Calculated properties

Crystal; Symmetry; Functional; Remark; Formation enthalpy [eV atom⁻¹]; expt.
GaIn3As4; #164; SevenNet-l3i5 (machine-learned potential); -; -0.02; -
AsNbO4; #36; WC; doubtful: it includes the strain energy of another functional's geometry; -1.97; -
AuSn2; Fm-3m; LDA; -; -0.14; AuSn2 (Pbca): formation enthalpy = -42.61 kJ/mol (solution calorimetry)
CsInI2; #15; LDA; doubtful: it relaxed to a cell whose proportions differ from the given one's by over 8%; -1.19; -
RhPt2Sn2; #164; PBEsol; -; -0.33; -
Rb2Na2STe; #99; MS2; doubtful: it includes the strain energy of another functional's geometry; -1.11; -
PbMgSnSe3; #44; AM05; -; -0.74; -
ScInN2; #10; PET-OMat-S (machine-learned potential); -; -0.82; -
SrCaN4; #5; WC; -; -0.85; -
Y2ScAg3O6; C2/m; LDA; doubtful: it includes the strain energy of another functional's geometry; -2.55; -
TiGeTe; P4/nmm; MS-PBEl; -; -0.62; -
TaNbAg; #129; PET-MAD-S 1.6 (machine-learned potential); -; 0.14; -